Compound, Space group, Functional, Volume [Å³/atom], expt.
SrAl₄, I4/mmm, DFT (PBEsol), 22, -
zinc-blende CdSe, F-43m, PBE+D3, 29, CdSe (P63mc): volume = 28.05 Å³/atom (diffraction)